Simulation summary

## aluminium arsenide (AlAs)
PBE+D3 results
low-frequency dielectric constant: 11.4
experiment: static permittivity = 10.1 (zincblende, 300 K)

## indium(II) sulfide (InS) in P6_3mc
GGA-PBEsol results
remark: doubtful
D(E) averaged from about 0.2 eV below to about 0.2 eV above EF: 0.488 states/eV per atom
Fermi velocity averaged over the Fermi surface: 5.491 10⁵ m/s

## AuAlSeTe in P3m1, at 2 GPa
HSEsol results
calculated electronic band gap: 0.00 eV

## AgBiO2 in P4mm, at 4.5 GPa
PBE+D3(BJ) results
calculated minimum direct band gap: 0.557 eV

## HfSSe in P3m1, -4.5% uniaxial strain along [0001], other dimensions held
rev-vdW-DF2 results
remark: without LO-TO splitting
top zone-centre optical mode: 306 cm^-1

## elemental phosphorus (P) in Cmce
optB86b-vdW results
average volume per atom: 19.0 Å^3/atom
experiment: volume = 19.03 Å³/atom (293 K, diffraction)

## K5NaSe3 in P-62m
GGA-PBEsol results
formation enthalpy: -0.91 eV/atom

## ordered In0.5Ga0.5Se in P3m1, -3% uniaxial strain along [11-20]
rev-vdW-DF2 results
average electron effective mass: 0.08 m0

## O6SnSr2Zr in I4/m
mBJ results
calculated minimum direct band gap: 5.264 eV

## AuRbSe in Cmcm, +1.5% shear strain between [001] and [010]
GW (G0W0@PBE) results
remark: doubtful: the result may have an error that comes from the set-up or the analysis
calculated electronic band gap: 2.24 eV

## GeO4SnZn in Pmma, on the lattice of CdZnSnO4
GGA-PBE results
mean NN distance: 2.061 Å
mean bond length between the Ge site and its 6 nearest neighbours: 2.348 Å

## K2O7Si2Sn2 in P-3m1
SevenNet-0 (machine-learned potential) results
formation enthalpy: -2.25 eV/atom

## ClH2LiO in Cmcm
GGA-PBE results
remark: doubtful: it includes the strain energy of another functional's geometry
formation enthalpy: -1.37 eV/atom
experiment: formation enthalpy = -712.5 kJ/mol (powder, 298.15 K, National Bureau of Standards evaluation of thermochemical measurements)

## A-type yttrium sesquioxide in P-3m1, -1% biaxial strain in the (10-10) plane
CHGNet 0.3.0 (machine-learned potential) results
frequency of the lowest Γ-point optical mode (negative values denote imaginary frequencies): 118.2 cm^-1

## Li2Lu in Fd-3m
WC results
remark: without LO-TO splitting
top zone-centre optical mode: 452 cm^-1

## B2Fe4MnP in I4/mcm, -4.5% biaxial strain in the (100) plane, other dimensions held
GGA-PBEsol results
remark: doubtful
net spin moment: 0.73 μ_B/atom
experiment: unstrained B2Fe4MnP (alloy, tetragonal Cr5B3 type, I4/mcm): saturation moment per atom = 0.9387 μB (5 K, SQUID magnetometry)

## ordered Al0.5Ga0.5N in P4/mmm, on the lattice of ScGaN2
GGA-PBEsol results
elastic stiffness constant C44: 199.6 GPa

## NSiVZr in R3m
MACE-MPA-0 (machine-learned potential) results
formation enthalpy: -0.77 eV/atom

## W2MoSi6 in C222, +1% biaxial strain in the (001) plane, other dimensions held
PBE0 results
calculated electronic band gap: 1.00 eV

## ordered Sn0.5Si0.5O2 in P2_1, +4.5% uniaxial strain along [010]
GGA-PBE results
d_max from O to its first coordination shell: 1.986 Å

## Al2Fe7Ga2 in P-6m2
MACE-MPA-0 (machine-learned potential) results
elastic stiffness constant C44: 32.30 GPa

## ilmenite-type magnesium metagermanate in R-3
SevenNet-l3i5+D3(BJ) (machine-learned potential) results
formation enthalpy: -2.23 eV/atom
experiment: MgGeO3 (phase not stated): formation enthalpy = -2.5046 eV/atom (298 K)

## Ge6SiO8 in P63mc
GGA-PBEsol results
remark: doubtful
average electron effective mass: 0.60 m0

## AlGaIn4Se6, 2D form
MACE-MPA-0 (machine-learned potential) results
formation enthalpy: -0.57 eV/atom